Simulation summary

SevenNet-l3i5 (machine-learned potential) run on Al [Fm-3m] finished: shear modulus (VRH average) = 17.54 GPa, polycrystalline Young's modulus (Hill) = 48.85 GPa, elastic stiffness coefficient c11 = 103.6 GPa, elastic stiffness coefficient c12 = 62.06 GPa, elastic stiffness coefficient c44 = 15.66 GPa; vs observed: shear modulus = 26.1 GPa (fcc, polycrystal), Young's modulus = 70 GPa (fcc), C11 = 107 GPa (fcc, single crystal), C12 = 60.41 GPa (single crystal, 298 K), C44 = 28 GPa (fcc, single crystal, 300 K, literature measurements)
LAK run on Ag2In intermetallic [Cm, #8], -1.2% (001) biaxial strain finished: density of electronic states g(E) within roughly 0.2 eV on either side of the Fermi level = 0.248 states/eV per atom
MACE-MPA-0+D3(BJ) (machine-learned potential) run on InSbSe3 [R3m] (remark: without LO-TO splitting) finished: highest-frequency Γ mode without LO–TO splitting = 216 cm⁻¹
LDA run on InB5N6 [P-6m2, #187] (remark: doubtful: it includes the strain energy of another functional's geometry) finished: formation energy = 0.0 eV/atom
r2SCAN+rVV10 run on WMoP2Cl2 [P-6m2] finished: density of electronic states g(E) within roughly 0.2 eV on either side of the Fermi level = 0.718 states/eV per atom
HSE run on ordered MoS1.5Te0.5 [P3m1, #156], uniaxially strained by -0.5% along [11-20] finished: calculated smallest direct gap = 1.174 eV
PBEsol+D3(BJ) run on Ag2Ga2SSe3 [P3m1], on the lattice of In2Ga2SSe3 finished: density of electronic states g(E) within roughly 0.2 eV on either side of the Fermi level = 0.402 states/eV per atom
GGA-PBE run on tungsten chromium boride W2CrB2 [Pnnm, #58] finished: lattice constant a = 7.263 angstrom, unit cell dimension b = 9.495 angstrom, lattice constant c = 3.114 angstrom
PBE0@PBE run on K2HgF4 [I4/mmm] finished: calculated bandgap = 4.5 eV
vdW-DF-C09 run on ordered KTa0.5Nb0.5O3 [P4mm, #99], -1% (001) biaxial strain finished: elastic strain energy = 3.640 meV/atom, mean in-plane stress σ_∥ (positive = tensile) = -4.563 GPa
r2SCAN+D3(BJ) run on HfSSe [R3m, #160] finished: calculated smallest direct gap = 1.282 eV
GGA-PBE run on AlN (aluminum nitride), uniaxially strained by -1% along [0001] finished: lattice constant a = 3.135 angstrom, lattice constant c = 4.966 angstrom, crystallographic density D_x = 3.220 g/cc, avg. NN distance r_NN = 1.900 angstrom, minimum first-shell distance around Al = 1.900 angstrom, d_max from Al to its first coordination shell = 1.906 angstrom; vs observed: unstrained AlN (hexagonal, P63mc): density = 3.255 g/cm³ (298 K); unstrained AlN (wurtzite, P63mc): a = 3.112, c = 4.981 Å
PET-OMat-S+D3(BJ) (machine-learned potential) run on BaSrHf2O6 [P4/mmm], P4/mmm order with 67% unlike pairs finished: relative energy vs. the P4/mmm ordering with 33% heteroatomic pairs = 2.016 meV/atom
LDA run on ordered ZnS0.5Te0.5 [P3m1, #156], shear strain of +3.38% between the [1-100] and [11-20] directions (remark: doubtful: the gap is so narrow that the bands may be inverted) finished: hole effective mass (harmonic mean over directions) = 0.206 m_e
r2SCAN+rVV10 run on orthorhombic iron selenide [Cmme, #67], -0.75% (001) biaxial strain finished: magnetic moment per atom = 0.0 μB per atom
GGA-PBEsol run on γ-HMnO2 (remark: not the ground state) finished: largest local spin magnetic moment μ_spin = 3.672 μ_B
LDA run on Ta2O5 (tantalum pentoxide) [Cm, #8] finished: minimum first-shell distance around Ta = 1.856 angstrom, d_max from Ta to its first coordination shell = 2.245 angstrom
GW (G0W0 from LDA) run on GeO (germanium monoxide) [Pmn2_1, #31] finished: calculated smallest direct gap = 2.848 eV
GGA-PBE run on ordered HgS0.5Se0.5 [R-3m, #166] (remark: doubtful) finished: volume per atom = 23 Å³ per atom
GGA-PBEsol run on B1 cesium iodide, -3% (001) biaxial strain finished: wavenumber of the lowest-lying optical phonon at the Brillouin zone centre (negative if imaginary) = 55.27 cm⁻¹
GGA-PBEsol run on NbRu2Al intermetallic [P4/mmm, #123], uniaxial [100] strain of +2.4%, laterally clamped finished: density of electronic states g(E) within roughly 0.2 eV on either side of the Fermi level = 0.319 states/eV per atom
GGA-PBEsol run on GaTe (gallium telluride), freestanding sheet finished: avg. NN distance r_NN = 2.544 angstrom, vertical height h between the lowest and highest atoms = 4.970 angstrom, lattice constant a = 4.052 angstrom, average Te-site bond length (3 nearest neighbors) = 2.663 angstrom
RPBE+D3 run on BiSbCl3I3 [P3, #143] finished: conduction-band effective mass = 0.52 m_e
GGA-PBEsol run on ordered Hf0.25Zr0.5Ti0.25O2 [I-4, #82], uniaxially strained by +3% along [001] finished: conduction-band effective mass = 2.92 m_e
LDA run on ordered In0.2Ga0.8As [I-4m2, #119] (remark: doubtful: it includes the strain energy of another functional's geometry) finished: formation energy = -0.3 eV/atom
GGA-PBEsol run on ordered Mg0.25Zn0.75O [Pmm2, #25], -1% (001) biaxial strain finished: volume per atom = 12 Å³ per atom
GGA-PBEsol run on indium scandium oxide InScO3 [R3m, #160] finished: calculated smallest direct gap = 2.223 eV
r²SCAN run on cubic zirconium oxysulfide finished: Poisson's ratio (Voigt–Reuss–Hill average) = 0.320, longitudinal wave speed c_L in a polycrystal = 6.687 km/s, polycrystalline shear wave velocity = 3.441 km/s, θ_D from the mean sound velocity = 458.9 K
GGA-PBEsol run on gadolinium cobalt boride GdCo3B2 [P6/mmm, #191], uniaxially strained by +3% along [0001] finished: density of electronic states g(E) within roughly 0.2 eV on either side of the Fermi level = 0.617 states/eV per atom, spin polarization P close to the Fermi level = 3.49 %, largest local spin magnetic moment μ_spin = 6.792 μ_B, uniaxial stress (tension positive) = 6.147 GPa
GGA-PBEsol run on rhodium iridium oxide RhIrO4 [Cmmm, #65] finished: lattice constant a = 6.297 angstrom, unit cell dimension b = 6.351 angstrom, lattice constant c = 3.117 angstrom, crystallographic density D_x = 9.567 g/cc, avg. NN distance r_NN = 1.945 angstrom, minimum first-shell distance around Ir = 1.923 angstrom
PET-OMAD-S (machine-learned potential) run on In2B3P5 [Imm2] finished: bulk modulus B = 110 GPa
LDA run on ordered CuSn0.5Ge0.5O3 [R3, #146] finished: formation energy = -1.4 eV/atom